Simulation summary

[PET-OMat-S (machine-learned potential)] Ba2PCl [R-3m], +4.5% uniaxial strain along [1-100]: V/N = 37 Å^3/atom [measured: unstrained Ba2PCl (R-3m): volume 35.15 Å³/atom (diffraction)]
[PBEsol] ClLiNNb [P6̄m2], at 6 GPa: V/N = 12 Å^3/atom
[r2SCAN] 2H-GaP: V/N = 20 Å^3/atom [measured: GaP (F-43m): volume 20.24 Å³/atom (diffraction)]
[r2SCAN+rVV10] O₃SeSr [P2₁/m]: V/N = 15 Å^3/atom [measured: volume 15.29 Å³/atom (295 K, diffraction)]